{"formula": "orthorhombic Cs₂SO₄", "sg": "Pnma", "xc": "BLYP", "lattice parameter a [Å]": 8.592, "length of lattice vector b [Å]": 6.456, "lattice parameter c [Å]": 11.435, "measured": "a = 8.239, b = 6.256, c = 10.937 Å (diffraction, on the paper's own axes)"}
{"formula": "rock salt HfN", "sg": "Fm3̄m", "xc": "rVV10", "bulk modulus B [GPa]": 263, "measured": "bulk modulus = 306 GPa (rock salt)"}
{"formula": "tetragonal NdB₄", "sg": "P4/mbm", "xc": "MACE-MPA-0 (a learned potential that was trained on PBE), at its own relaxed structure and not DFT's", "formation energy [eV/atom]": -0.6, "measured": "formation enthalpy = -266 kJ/mol (give or take 0.016, at 298 K)"}
{"formula": "stibnite Sb2S3", "sg": "Pnma", "xc": "revPBE", "remark": "it relaxed far from the starting structure; the highest of several in any direction", "ω_LO(Γ) [cm-1]": 345}
{"formula": "cubic EuB₆", "sg": "Pm3̄m", "xc": "BEEF-vdW", "lattice parameter a [Å]": 4.166, "measured": "a = 4.178 Å (CaB6 type, varies with boron content)"}
{"formula": "orthorhombic K₂PdSe₁₀", "sg": "Pbam", "case": "geometry: r2SCAN-rVV10", "xc": "HSE06 with spin-orbit coupling", "calculated bandgap energy [eV]": 1.6}
{"formula": "orthorhombic PbVO₂(SeO₃)F", "sg": "Pbca", "xc": "SCAN", "formation energy [eV/atom]": -1.9}
{"formula": "YAl2", "sg": "Fd-3m", "xc": "PBE", "bulk modulus B [GPa]": 80, "measured": "bulk modulus = 80 GPa"}
{"formula": "CsSbSe2", "sg": "P21/c", "case": "on the r2SCAN+rVV10 structure", "xc": "HSE06 with spin-orbit coupling", "calculated bandgap energy [eV]": 1.9}
{"formula": "hexagonal P4O10", "sg": "R3c", "xc": "r2SCAN", "lattice parameter a [Å]": 10.673, "lattice parameter c [Å]": 13.555, "measured": "a = 10.29, c = 13.35 Å"}
{"formula": "tetragonal TlAgTe₂", "sg": "I4̄m2", "xc": "vdW-DF-cx", "formation energy [eV/atom]": 0.0, "measured": "formation enthalpy = -62.1 kJ/mol (298 K, EMF)"}
{"formula": "cubic UAl₃", "sg": "Pm3̄m", "xc": "r2SCAN", "U spin moment [μ_B]": 2.31}
{"formula": "triclinic K₂B₄O₇", "sg": "P1̄", "xc": "r2SCAN", "mean atomic volume [Å³ per atom]": 12, "measured": "volume = 11.92 Å³/atom (diffraction)"}
{"formula": "cubic Bi₁₂TiO₂₀", "sg": "I23", "xc": "vdW-DF3-opt2", "mean atomic volume [Å³ per atom]": 16, "measured": "volume = 16.09 Å³/atom (293 K, diffraction)"}
{"formula": "half-Heusler ErPdBi", "xc": "BLYP", "G_iso [GPa]": 30.8, "isotropic Young's modulus [GPa]": 80.6, "Poisson's ratio of a randomly oriented polycrystal": 0.310, "C11 [GPa]": 106, "C12 [GPa]": 52.7, "C13 [GPa]": 52.7, "measured": "Young's modulus = 110 GPa (half-Heusler, polycrystal, spark plasma sintered, PEM)"}
{"formula": "tetragonal ZnF₂", "xc": "PBE0", "highest zone-center phonon frequency with LO-TO splitting [cm-1]": 513}
{"formula": "Cs2ZnGe3Te8", "sg": "P212121", "case": "on the r2SCAN+rVV10 structure", "xc": "HSE06", "calculated lowest direct bandgap [eV]": 1.17, "measured": "band gap = 1.07 eV (orthorhombic)"}
{"formula": "orthorhombic Pb₃(B₃O₇)(NO₃)", "sg": "Pnma", "case": "structure from r2SCAN relaxation", "xc": "LC-ωPBE", "calculated lowest direct bandgap [eV]": 9.59}
{"formula": "double perovskite Sr₂YbNbO₆", "xc": "HSE06", "formation energy [eV/atom]": -3.1}
{"formula": "orthorhombic Pb₄V₂O₄(Se₂O₅)(SeO₃)₄", "sg": "Fdd2", "xc": "r2SCAN", "lattice parameter a [Å]": 12.318, "length of lattice vector b [Å]": 25.007, "lattice parameter c [Å]": 13.100, "measured": "a = 12.215, b = 25.029 Å (single crystal, 296 K, single-crystal X-ray diffraction, on the paper's own axes)"}
{"formula": "beta-brass (CuZn)", "sg": "Pm-3m", "xc": "r2SCAN", "isotropic Young's modulus [GPa]": 109, "Poisson's ratio of a randomly oriented polycrystal": 0.365, "C11 [GPa]": 146, "C12 [GPa]": 129, "C13 [GPa]": 129, "C33 [GPa]": 146, "measured": "Poisson's ratio = 0.356 (298 K, adiabatic, Hill average of single-crystal elastic constants, ultrasonic), C11 = 129.1 GPa (single crystal), C12 = 109.7 GPa (bcc, single crystal, ordered); CuZn (bcc): Young's modulus = 98.067 GPa (polycrystal)"}
{"formula": "CdSc2S4", "sg": "Fd-3m", "xc": "HSE06", "mean atomic volume [Å³ per atom]": 22}
{"formula": "orthorhombic BaHgSe₂", "sg": "Pmc2₁", "xc": "HSE06", "lattice parameter a [Å]": 4.401, "length of lattice vector b [Å]": 15.061, "lattice parameter c [Å]": 7.691, "measured": "a = 4.358, b = 14.881, c = 7.59 Å (153 K, diffraction, on the paper's own axes)"}
{"formula": "monoclinic CuF₂", "xc": "LAK", "lattice parameter a [Å]": 3.357, "length of lattice vector b [Å]": 4.566, "lattice parameter c [Å]": 5.348, "unit-cell angle β [deg]": 120.88, "measured": "a = 3.302, b = 4.56, c = 5.352 Å (295 K, powder X-ray diffraction, on the paper's own axes)"}
{"formula": "yttrium gallium garnet (Y₃Ga₅O₁₂)", "xc": "revPBE+D3", "calculated bandgap energy [eV]": 3.6, "measured": "optical gap = 5.5 eV (295 K, absorption onset)"}
{"formula": "orthorhombic CsSc(SeO₃)₂", "sg": "Pnma", "xc": "HSE06", "mean atomic volume [Å³ per atom]": 18, "measured": "volume = 17.12 Å³/atom (298 K, diffraction)"}
{"formula": "xenotime YPO4", "sg": "I41/amd", "xc": "vdW-DF2", "formation energy [eV/atom]": -3.2}
{"formula": "cubic Ni₂MnGa", "sg": "Fm3̄m", "xc": "PBE", "net magnetization [Bohr magnetons per atom]": 1.0, "measured": "saturation moment per atom = 1.05 μB"}
{"formula": "B1 CsH", "xc": "r2SCANh", "calculated bandgap energy [eV]": 3.3, "measured": "band gap = 4.4 eV (at zero pressure)"}
{"formula": "cubic Ce₃Pd₃Bi₄", "sg": "I4̄3d", "xc": "PBE+D3", "lattice parameter a [Å]": 9.919, "measured": "a = 10.058 Å (cubic Y3Sb4Au3 type, XRD)"}
{"formula": "cubic HoPt₃", "sg": "Pm3̄m", "xc": "PBE", "formation energy [eV/atom]": -1.0}
{"formula": "hexagonal Sc₅Ga₃", "sg": "P6₃/mcm", "xc": "LDA", "mean atomic volume [Å³ per atom]": 20}